1. tricalcium uranate (Ca3UO6) in P21/c: r²SCAN heat of formation -3.40 eV per atom; vs experiment: Ca3UO6 (phase not stated): formation enthalpy -3305.4 kJ/mol, or -3.4258 eV/atom (298.15 K, solution calorimetry)
2. SnHf2N MAX phase in P63/mmc: GGA-PBEsol heat of formation -1.15 eV per atom
3. GaCoGe in Pnma: r²SCAN heat of formation 0.00 eV per atom
4. B2TeO6 in P-1: r²SCAN+rVV10 heat of formation -1.85 eV per atom
5. Pd4La3H12 in Im-3m: r²SCAN heat of formation -0.50 eV per atom
6. NiThLaN in Cmcm: LDA heat of formation -1.00 eV per atom
7. AlSF in P42/mmc: r²SCAN heat of formation -2.38 eV per atom
8. Al5Rh3NiO in P-4m2: r²SCAN heat of formation -1.28 eV per atom
9. Ta2Sn3Zn2O13 in P-1: r²SCAN heat of formation -2.22 eV per atom
10. GaIr in C2/m: r²SCAN heat of formation -0.44 eV per atom; vs experiment: GaIr (Pm-3m): formation enthalpy -86.6 kJ/mol (298 K, direct synthesis calorimetry)
11. TiGeSe3 in Fddd: r²SCAN+rVV10 heat of formation -0.84 eV per atom
12. Ga2InTlN4 in I-42m: r²SCAN heat of formation -0.05 eV per atom
13. W15Li13N28 in P-3: r²SCAN heat of formation -0.77 eV per atom
14. Sc2AsP in R-3m: LDA heat of formation -1.53 eV per atom
15. Cr7Pb8PoO32 in P1: r²SCAN heat of formation -1.63 eV per atom
16. Sr3GeSi2O9 in C2/c: r²SCAN+rVV10 heat of formation -3.06 eV per atom
17. Zr12Au4C9Bi6 in P31m: r²SCAN heat of formation -0.69 eV per atom
18. Zr6Na3N8 in P-3m1: r²SCAN heat of formation -1.56 eV per atom
19. Ti4Pb3O12 in R-3: GGA-PBEsol heat of formation -2.35 eV per atom
20. Sc2NiMgTe4 in Fd-3m: r²SCAN+rVV10 heat of formation -1.02 eV per atom
21. HfAl3Zn8Mg24Li3O40 in P3: r²SCAN heat of formation -2.62 eV per atom
22. Ti13Sc11N22 in C2/m: r²SCAN heat of formation -2.00 eV per atom
23. InLi3Sb2 in I-42d: r²SCAN+rVV10 heat of formation -0.57 eV per atom
24. Be2Zn2Se3S in Pmn21: r²SCAN heat of formation -0.92 eV per atom
25. FeMnH4 in P1: r²SCAN heat of formation -0.03 eV per atom
26. zirconium diarsenide (ZrAs2) in P4/nmm: r²SCAN heat of formation -0.93 eV per atom
27. SnZn2SiN4 in Pmn21: r²SCAN+rVV10 heat of formation -0.56 eV per atom
28. Rh6Co5Si in P4/mmm: r²SCAN heat of formation -0.15 eV per atom
29. BeSiP2 in P-4m2: r²SCAN heat of formation -0.45 eV per atom
30. Sn3Ta2Ti4C4 in P-6m2: LDA heat of formation -0.77 eV per atom
31. AlHgNb6 in P4/nmm: r²SCAN heat of formation -0.07 eV per atom
32. Sc5O2N3 in R-3m: r²SCAN heat of formation -2.67 eV per atom